Rb2WCl6 (Fm-3m), on the lattice of Cs2WCl6
functional: DFT-PBEsol
density of states within about 0.2 eV of the Fermi level: 1.322 states/eV per atom

TaTiC (R3m)
functional: WC
density of states within about 0.2 eV of the Fermi level: 0.690 states/eV per atom
mean Fermi velocity: 3.534 10⁵ m/s

trigonal PtCuAl₃ (P3m1, trigonal), using the NiCuAl₃ cell parameters
functional: PW91
density of states within about 0.2 eV of the Fermi level: 0.196 states/eV per atom

rhombohedral Hf₂CN (R3m, rhombohedral)
functional: r2SCAN+D3(BJ)-ATM
density of states within about 0.2 eV of the Fermi level: 0.299 states/eV per atom
mean Fermi velocity: 5.546 10⁵ m/s

cubic PtIn₂ (Fm3̄m, cubic)
functional: optB86b-vdW
density of states within about 0.2 eV of the Fermi level: 0.388 states/eV per atom
mean Fermi velocity: 11.12 10⁵ m/s

TaNbMo2 (Cmm2)
functional: DFT (LDA)
density of states within about 0.2 eV of the Fermi level: 0.651 states/eV per atom
mean Fermi velocity: 6.230 10⁵ m/s

tetragonal YC₂ (I4/mmm, tetragonal), at p = 3 GPa
functional: DFT-r2SCAN
density of states within about 0.2 eV of the Fermi level: 0.243 states/eV per atom
mean Fermi velocity: 9.766 10⁵ m/s
Drude plasma energy (mean over directions): 7.116 eV
Drude plasma energy (in the basal plane): 6.552 eV
Drude plasma energy (along c): 8.129 eV
resistivity times mean free path, ρλ (mean over directions): 10.34 10⁻¹⁶ Ω m²

tetragonal CoTi₃ (P4/mmm, tetragonal)
functional: DFT-PBEsol
density of states within about 0.2 eV of the Fermi level: 1.213 states/eV per atom
mean Fermi velocity: 2.277 10⁵ m/s
spin polarisation near the Fermi level: -4.99 %
shear modulus (Hill average): 56.53 GPa
Young's modulus (Hill average): 150.0 GPa
elastic constant C11: 227.2 GPa

tetragonal RuIrGeSi (P4mm, tetragonal)
functional: r2SCAN+SOC
density of states within about 0.2 eV of the Fermi level: 0.426 states/eV per atom
mean Fermi velocity: 5.224 10⁵ m/s

ZrPd2 (I4/mmm)
functional: DFT-PBEsol
density of states within about 0.2 eV of the Fermi level: 0.620 states/eV per atom
mean Fermi velocity: 4.072 10⁵ m/s

tetragonal MoCu (P4/mmm, tetragonal)
functional: DFT-PBE
density of states within about 0.2 eV of the Fermi level: 0.721 states/eV per atom
mean Fermi velocity: 5.550 10⁵ m/s

rhombohedral W₃Nb₂ (R3̄m, rhombohedral)
functional: optB88-vdW
density of states within about 0.2 eV of the Fermi level: 0.477 states/eV per atom

tetragonal TiTaNb₂ (P4mm, tetragonal)
functional: DFT-PBEsol
density of states within about 0.2 eV of the Fermi level: 1.605 states/eV per atom
mean Fermi velocity: 3.984 10⁵ m/s
Drude plasma energy (mean over directions): 7.005 eV
Drude plasma energy (in the basal plane): 7.240 eV
Drude plasma energy (along c): 6.508 eV
resistivity times mean free path, ρλ (mean over directions): 4.811 10⁻¹⁶ Ω m²

cubic Laves phase SrIr₂
functional: MS2
density of states within about 0.2 eV of the Fermi level: 0.998 states/eV per atom

antiperovskite Sc₃InB (Pm3̄m, cubic)
functional: DFT-PBEsol
density of states within about 0.2 eV of the Fermi level: 0.947 states/eV per atom
Drude plasma energy (mean over directions): 2.596 eV
resistivity times mean free path, ρλ (mean over directions): 17.35 10⁻¹⁶ Ω m²

tetragonal NaAlGe (P4/nmm, tetragonal)
functional: revPBE+D3(BJ)
density of states within about 0.2 eV of the Fermi level: 0.141 states/eV per atom

tetragonal TaMo₂ (I4/mmm, tetragonal)
functional: DFT-r2SCAN
density of states within about 0.2 eV of the Fermi level: 0.403 states/eV per atom
mean Fermi velocity: 8.136 10⁵ m/s
Drude plasma energy (mean over directions): 6.941 eV
Drude plasma energy (in the basal plane): 7.182 eV
Drude plasma energy (along c): 6.434 eV
resistivity times mean free path, ρλ (mean over directions): 9.309 10⁻¹⁶ Ω m²

B2 AuY (Pm3̄m, cubic)
functional: DFT-PBE
density of states within about 0.2 eV of the Fermi level: 0.599 states/eV per atom
mean Fermi velocity: 6.061 10⁵ m/s
Drude plasma energy (mean over directions): 5.203 eV
resistivity times mean free path, ρλ (mean over directions): 12.56 10⁻¹⁶ Ω m²

rock-salt TaC
functional: DFT-PBE
density of states within about 0.2 eV of the Fermi level: 0.307 states/eV per atom
mean Fermi velocity: 9.841 10⁵ m/s
Drude plasma energy (mean over directions): 8.300 eV
resistivity times mean free path, ρλ (mean over directions): 6.957 10⁻¹⁶ Ω m²
expt.: plasma energy = 7.9 eV (fit to optical phase data)

trigonal PbGaGeH (P3m1, trigonal)
functional: revPBE
density of states within about 0.2 eV of the Fermi level: 0.210 states/eV per atom
mean Fermi velocity: 5.690 10⁵ m/s

cubic LaZn (Pm3̄m, cubic), (110) plane strained biaxially by -0.5%
functional: DFT-PBEsol
density of states within about 0.2 eV of the Fermi level: 0.998 states/eV per atom
mean Fermi velocity: 4.450 10⁵ m/s
Drude plasma energy (mean over directions): 5.102 eV
resistivity times mean free path, ρλ (mean over directions): 10.63 10⁻¹⁶ Ω m²
energy relative to the unstrained cell: 0.406 meV/atom
mean in-plane stress, positive in tension: -0.561 GPa

orthorhombic WTiN (Pmn2₁, orthorhombic), using the ZrTiN cell parameters
functional: DFT-PBEsol
density of states within about 0.2 eV of the Fermi level: 0.673 states/eV per atom
Drude plasma energy (mean over directions): 3.631 eV
resistivity times mean free path, ρλ (mean over directions): 13.40 10⁻¹⁶ Ω m²

hexagonal LaAuGe (P6₃mc, hexagonal), +1.6% axial strain in the [0001] direction
functional: DFT-PBE
remark: doubtful
density of states within about 0.2 eV of the Fermi level: 0.297 states/eV per atom

hexagonal YAgSn (P6₃mc, hexagonal)
functional: DFT-r2SCAN
density of states within about 0.2 eV of the Fermi level: 0.129 states/eV per atom